Calculated properties

crystal  symmetry  case  measured  functional  remark  result
spinel CdS₄Tm₂  -  with r2SCAN cell and atomic positions  optical gap = 2.4 eV (spinel, approximate, optical absorption)  B3LYP  4f levels left out  computed energy band gap 2.50 eV
B₂Bi₂O₇Zn  Pba2, No. 32  -  a = 10.823, b = 11.016, c = 4.884 Å (293 K, diffraction, on the paper's own axes)  r2SCAN0  -  unit-cell edge length a 10.777 Å; b-axis lattice constant 10.994 Å; c-axis lattice parameter 4.867 Å
θ-Al₂Cu  -  -  formation enthalpy = -40.2 kJ/mol (θ)  r2SCAN+rVV10  -  formation enthalpy -0.15 eV per atom
tetragonal KO2  I4/mmm  -  volume = 18.16 Å³/atom (diffraction)  revTPSS  -  mean atomic volume 17.7 Å3/atom
B2 TiCo  Pm-3m  -  shear modulus = 54 GPa, Young's modulus = 143 GPa, C11 = 203 GPa (rectangular parallelepiped resonance), C12 = 129 GPa (rectangular parallelepiped resonance)  PBE+D3  -  G (polycrystalline average) 71.6 GPa; orientation-averaged Young's modulus 189 GPa; aggregate Poisson's ratio 0.323; C11 268 GPa; C12 133 GPa; C13 133 GPa
CdEuGeS₄  Ama2, No. 40  -  -  AM05  -  unit-cell edge length a 10.128 Å; b-axis lattice constant 10.029 Å; c-axis lattice parameter 6.403 Å
åkermanite (Ca₂MgO₇Si₂)  -  -  static permittivity = 11.83 (in the basal plane, two-terminal capacitance at 1 MHz)  revPBE+D3  -  εs 11.2
LiNO₃  R-3c, No. 167  -  a = 4.692, c = 15.22 Å  HSEsol  -  unit-cell edge length a 4.644 Å; c-axis lattice parameter 14.902 Å